Simulation summary

| Formula | Space group | System | experiment | Functional | Cell volume per atom [Å³/atom] |
|---|---|---|---|---|---|
| Hf<sub>2</sub>CoPt<sub>2</sub>Si<sub>4</sub> | #44 | - | - | PBE | 17.1 |
| TaNb3N4 | R-3m | - | - | r2SCAN | 10.7 |
| GeSb<sub>2</sub>S<sub>2</sub>Te<sub>2</sub> | #44 | - | - | PET-OMat-S (machine-learned potential) | 31.9 |
| TaMo<sub>2</sub> | #69 | -0.75% biaxial strain in the (001) plane | - | EAM (force field) | 16.1 |
| ZrAs | #225 | +0.5% biaxial strain in the (001) plane | unstrained ZrAs (P63/mmc): volume 20.16 Å³/atom (diffraction) | PBEsol | 19.9 |
| Sr<sub>3</sub>ReH<sub>7</sub> | #194 | +3% uniaxial strain along [0001] | - | MACE-MPA-0 (machine-learned potential) | 15.6 |
| Li6AsO5Cl | F-43m | - | - | SevenNet-l3i5 (machine-learned potential) | 11.9 |
| NaBr2F | P4/mmm | at 0.5 GPa | - | LDA | 21.4 |